Simulation summary

ScFeB2O6 (space group R-3) by HSE06 (remark: not the ground state) => largest spin moment on one atom 4.250 μB
BeZnTe2 (space group Pmc21) by r2SCAN => energy of formation -0.50 eV per atom
PdAg (space group P-6m2) by PET-OMAD-S (machine-learned potential) => energy of formation -0.03 eV per atom
Rb3KNa4S4 (space group I4mm) by MACE-MPA-0 (machine-learned potential) => volume 28.0 Å³ per atom
Sr4SbBiO (space group I4mm) by r2SCAN => mean electron mass 0.24 electron masses
Zn5S2SeTe2 (space group R3m), +1.5% uniaxial strain along [1-100], other dimensions held by r2SCAN => lowest optical phonon at the zone centre (negative if imaginary) 35.07 cm⁻¹
GaB2NAs2 (space group P3m1) by PBEsol => volume 13.0 Å³ per atom
AuGeAs2 (space group C2/m), at 10 GPa by r2SCAN => lattice constant a 11.04 Å, lattice constant b 3.581 Å, lattice constant c 3.902 Å, density 9.614 g/cm³, mean distance to the nearest neighbour 2.509 Å, shortest distance from Ge to its first shell of neighbours 2.648 Å
Rb2SnCl6 (space group R-3) by PBEsol (remark: without LO-TO splitting) => top optical phonon 300 cm⁻¹ [experiment: Rb2SnCl6 (Fm-3m): highest zone-centre phonon = 318.2 cm⁻¹ (single crystal, 295 K, Raman)]
ScInWO6 (space group P-31c) by r²SCAN+D3(BJ)-ATM => mean electron mass 1.13 electron masses
Y2AgSn (space group Amm2) by r2SCAN => electron-phonon coupling constant λ 0.219, electrons' mean free path at 300 K 7.131 nm
RuWO4 (space group I41md) by HISS => calculated band gap 1.58 eV
B3N2As (space group C222) by PET-MAD-S 1.6 (machine-learned potential) (remark: without LO-TO splitting) => top optical phonon 1055 cm⁻¹
AuPt (space group P-6m2) by N12 => density of states within about 0.2 eV of the Fermi level 1.263 states/eV per atom, mean Fermi velocity 3.028 10⁵ m/s
Ta2Si3C4Ge (space group I-4m2) by HSE06 (remark: without LO-TO splitting) => top optical phonon 758 cm⁻¹
Ba2Ag2PAs (space group Amm2) by HISS => calculated band gap 0.95 eV
Cu3Ir4Sn2 (space group P-3m1), on the lattice of Cu3Ir4Ge2 by HSE06 => density of states within about 0.2 eV of the Fermi level 0.369 states/eV per atom
La2AuSi (space group Amm2) by r²SCAN+SOC => energy of formation -0.84 eV per atom
VZn (space group P21/m), on the lattice of VCu by LDA (remark: doubtful) => mean Fermi velocity 2.772 10⁵ m/s
Zn2CdHgS3Se (space group Pm) by SevenNet-l3i5 (machine-learned potential) => bulk modulus 55 GPa
L10 IrMn (space group P4/mmm), +1.5% uniaxial strain along [001] by SCAN => density of states within about 0.4 eV of the Fermi level 1.121 states/eV per atom, largest spin moment on one atom 3.302 μB
Ga3In2Bi5 (space group I-4m2) by HSE12 => density of states within about 0.2 eV of the Fermi level 0.024 states/eV per atom
Pd3In (space group Pm-3m), -1.5% biaxial strain in the (111) plane by MACE-MPA-0 (machine-learned potential) (remark: without LO-TO splitting) => top optical phonon 186 cm⁻¹
magnesium oxide (space group P42/mnm) by SOGGA => calculated band gap 3.30 eV [experiment: MgO (Fm-3m): band gap = 7.83 eV]